Calculated properties

## KLiTe (space group P4/nmm), +1% biaxial strain in the (001) plane
PBE results
softest optical mode frequency at q = 0 (negative if unstable): 67.82 1/cm

## MgS2 (space group R-3m), started as R-3m
r2SCAN results
ε_s: 8.3

## GeSiO4 (space group P-421m)
HSEsol results
computed VBM–CBM gap: 4.55 eV

## La2YAlO6 (space group R-3)
SevenNet-l3i5 (machine-learned potential) results
elastic stiffness coefficient c44: 42.89 GPa
Hill-averaged Poisson ratio: 0.336
polycrystalline longitudinal sound velocity: 5.898 km s⁻¹
speed of sound (shear waves, polycrystal): 2.934 km s⁻¹
Debye temperature derived from elastic moduli: 413.1 K

## Zn2BiNbN4 (space group Pm), biaxially strained by +0.75% in the (010) plane
PBEsol results
d_max from N to its first coordination shell: 2.360 Å
relative change in the (010) interplanar spacing: -0.436 %

## Ti2PtAg (space group P4/mmm)
RPBE results
formation energy from the elements: -0.38 eV/atom

## ZrSi5N8 (space group I-4), -1.6% axial strain in the [100] direction
PBE results
average volume per atom: 10.7 Å³ per atom

## CdI2-type tin diselenide
rev-vdW-DF2 results
remark: without LO-TO splitting
maximum zone-center phonon frequency (no LO-TO splitting): 234 1/cm

## magnesium oxide, freestanding sheet
PBEsol results
valence band maximum below the vacuum level: 5.28 eV

## ScInAl2N4 (space group P2/m), under biaxial strain of +2% in the (001) plane, other dimensions fixed
PBE results
mean distance to the closest neighbouring atom: 2.154 Å
minimum first-shell distance around Al: 2.110 Å
d_max from Al to its first coordination shell: 2.162 Å

## zinc-blende gallium antimonide (space group F-43m), -3% axial strain in the [111] direction
LDA results
remark: without LO-TO splitting
maximum zone-center phonon frequency (no LO-TO splitting): 234 1/cm
expt.: unstrained GaSb (zinc blende, F-43m): highest zone-centre phonon = 225.6 cm⁻¹ (Raman scattering)

## WNbO4 (space group P-6m2), -1% biaxial strain in the (0001) plane
PBE+D3(BJ) results
density of states within about 0.2 eV of the Fermi energy: 0.438 states/eV per atom
E_strained − E_unstrained: 4.886 meV/atom
half-trace of the in-plane stress tensor (compression negative): -6.420 GPa

## Ti4CrN5 (space group Immm)
SevenNet-0 (machine-learned potential) results
shear modulus (VRH average): 108.9 GPa
E_VRH: 289.1 GPa
Hill-averaged Poisson ratio: 0.327
polycrystalline longitudinal sound velocity: 8.812 km s⁻¹
speed of sound (shear waves, polycrystal): 4.470 km s⁻¹
Debye temperature derived from elastic moduli: 703.1 K

## NbWSe2Te2 (space group P3m1)
PBE+D3(BJ) results
density of states within about 0.2 eV of the Fermi energy: 0.579 states/eV per atom

## tetragonal barium titanate (space group P4mm), biaxially strained by +1.5% in the (001) plane
PBEsol results
relative change in the (001) interplanar spacing: -1.638 %

## boron subphosphide (space group R-3m)
PET-OMat-S (machine-learned potential) results
remark: without LO-TO splitting
maximum zone-center phonon frequency (no LO-TO splitting): 1034 1/cm

## TaSTe (space group R3m)
rev-vdW-DF2 results
density of states within about 0.2 eV of the Fermi energy: 0.920 states/eV per atom
Fermi velocity averaged over the Fermi surface: 2.279 10⁵ m/s

## B3 aluminum arsenide, biaxially strained by -1% in the (001) plane
GFN1-xTB (tight binding) results
E_strained − E_unstrained: 1.052 meV/atom
half-trace of the in-plane stress tensor (compression negative): -0.808 GPa

## wurtzite silicon carbide, biaxially strained by +2.4% in the (10-10) plane
GFN1-xTB (tight binding) results
softest optical mode frequency at q = 0 (negative if unstable): 236.6 1/cm

## AlSc3O6 (space group R3), +3% uniaxial strain along [0001]
PBE results
average volume per atom: 11.2 Å³ per atom

## Cu2Al2S3Se (space group C2)
PET-OMAD-S+D3(BJ) (machine-learned potential) results
incompressibility: 90 GPa

## Sc2InAl2N5 (space group C2/m), under biaxial strain of +1% in the (010) plane, other dimensions fixed
PBEsol results
mean distance to the closest neighbouring atom: 2.114 Å
minimum first-shell distance around Sc: 2.131 Å
d_max from Sc to its first coordination shell: 2.391 Å

## ScPb2NbO6 (space group Pmm2), +1% axial strain in the [010] direction
MACE-MPA-0+D3(BJ) (machine-learned potential) results
E_strained − E_unstrained: 0.729 meV/atom
tension-positive uniaxial stress: 1.661 GPa

## zirconium nitride chloride, freestanding sheet, +1.5% in-plane uniaxial strain perpendicular to the shortest lattice vector, other dimensions fixed
LDA results
E_strained − E_unstrained: 2.091 meV/atom
2D uniaxial stress σ (positive in tension): 2.394 N/m

## GaAl2B2N5 (space group Cm)
PBEsol results
average volume per atom: 8.6 Å³ per atom

## TaMo3S5Te3 (space group Pm), biaxially strained by -1.2% in the (001) plane
r2SCAN+rVV10 results
density of states within about 0.4 eV of the Fermi energy: 0.259 states/eV per atom

## Ni3Fe (space group Fm-3m)
AM05 results
average volume per atom: 10.7 Å³ per atom
expt.: Ni3Fe (Pm-3m): volume = 11.14 Å³/atom (diffraction)

## SnSi3 (space group Fmm2), under biaxial strain of +1.5% in the (010) plane, other dimensions fixed
GFN1-xTB (tight binding) results
E_strained − E_unstrained: 5.955 meV/atom
half-trace of the in-plane stress tensor (compression negative): 2.410 GPa

## TiFe (space group Pm-3m), biaxially strained by +1.2% in the (001) plane
EAM (force field) results
remark: without LO-TO splitting
maximum zone-center phonon frequency (no LO-TO splitting): 266 1/cm

## boron nitride (space group P-6m2), under +2.25% shear between [1-100] and [0001]
GLLB-SC results
computed VBM–CBM gap: 7.21 eV
expt.: unstrained BN (P-6m2): optical gap = 6.04 eV (deep-UV cryogenic micro-photoluminescence of the exciton)

## W3Ge2Si4 (space group Fmm2), biaxially strained by +1.6% in the (010) plane
PET-MAD-S 1.6 (machine-learned potential) results
E_strained − E_unstrained: 10.34 meV/atom
half-trace of the in-plane stress tensor (compression negative): 7.299 GPa

## LaYNb2O8 (space group C2)
MACE-MPA-0 (machine-learned potential) results
shear modulus (VRH average): 47.61 GPa
E_VRH: 126.2 GPa